First-principles data

Formula; Space group; Functional; Magnetic moment [μB/atom]; measured
Co2TiGa; P4/mmm; DFT (r2SCAN); 0.25; Co2TiGa (Fm-3m): saturation moment per atom = 0.1875 μB